{"compound": "ScC2O3", "space_group": "C2/m", "method": "PBEsol, harmonic", "minimum PBEsol ω_opt at Γ (< 0 if imaginary) [cm-1]": 74, "PBEsol maximum zone-center phonon frequency without the nonanalytic term [cm-1]": 1845, "min ωph(q) over cell-doubling q (PBEsol, < 0 if imaginary) [cm-1]": -22, "PBEsol minimum phonon frequency ω_min (negative if imaginary, otherwise set to 0) [cm-1]": -22, "maximum phonon frequency (PBEsol) [cm-1]": 1847}
{"compound": "Sc2HfZrN4", "space_group": "P4/mmm", "method": "DFT-PBEsol", "net magnetization [μB/atom]": 0.00}
{"compound": "C15 LuRh2", "method": "linear response in r2SCAN", "electron-phonon mass enhancement parameter λ at the r2SCAN level": 0.33}
{"compound": "Pd4Se", "space_group": "P-421c", "method": "DFT-r2SCAN", "solar absorptance of a flat surface [%]": 44, "localized surface plasmon resonance quality factor −ε1/ε2 at 633 nm": 0.09, "633 nm reflectivity [%]": 53, "visible light transmittance of a film 10 nm thick [%]": 30, "polarization-dependent reflectance difference (633 nm) [points]": 0, "avg. imaginary dielectric constant from band-to-band transitions (800–2500 nm)": 42.7}
{"compound": "FeSeS", "space_group": "Pmn21", "method": "DFT-r2SCAN", "formation energy [eV per atom]": -0.39}
{"compound": "Tl2CaSnTe4", "space_group": "I-42m", "method": "r2SCAN+rVV10", "volume [Å3/atom]": 33.6}
{"compound": "In4Te4SeS", "space_group": "P3m1", "method": "r2SCAN+rVV10", "DOS effective mass of electrons mde [m_e]": 1.15, "electron effective mass in the lightest direction [m_e]": 0.34, "electron effective mass in the heaviest direction [m_e]": 0.76, "interband spacing to the next-higher band at the electron band edge [eV]": 0.03, "hole density-of-states effective mass [m_e]": 3.84, "smallest principal effective mass of holes [m_e]": 1.02}
{"compound": "NaAsS2", "space_group": "P21/c", "method": "r2SCAN+rVV10", "volume [Å3/atom]": 22.7, "observed": "volume = 23.13 Å³/atom (diffraction)"}
{"compound": "Y5Ir2Bi", "space_group": "I4/mcm", "method": "DFT-r2SCAN", "spin polarization of the current (negative for minority spin) [%]": 0.0, "lowest Drude plasma frequency in any crystal direction [eV]": 2.11, "highest Drude plasma frequency along any direction [eV]": 2.26, "ρλ product [10⁻¹⁶ Ω m²]": 25.6, "best-axis resistivity scaling figure of merit ρ0 × λ [10⁻¹⁶ Ω m²]": 24.9, "ρλ figure of merit along the least favorable axis [10⁻¹⁶ Ω m²]": 26.9}
{"compound": "tin dichloride difluoride", "space_group": "Cmce", "method": "rev-vdW-DF2", "net magnetization [μB/atom]": 0.00}
{"compound": "LiNbTe2", "space_group": "P63/mmc", "method": "PET-OMAD, Reuss's bound at 300 K (on a structure that the potential relaxed and DFT didn't)", "KR (300 K, MLIP) [GPa]": 54}
{"compound": "wurtzite GaN", "space_group": "P63mc", "method": "r2SCAN+rVV10", "wavenumber of the lowest optical phonon at the Γ point [cm-1]": 141, "highest zone-centre phonon wavenumber with the longitudinal-optical (LO) correction [cm-1]": 745, "mean polar phonon frequency [cm-1]": 550}